DFT results

Calculations on ordered In0.5Ga0.5N in #115 (ε_[001] = +1.5%, uniaxial) with HSE06@PBE yield a theoretical minimum direct band gap of 1.299 eV. Experimentally, In0.5Ga0.5N (alloy, wurtzite, P63mc) has a band gap of 1.75 eV (film, 295 K, optical absorption).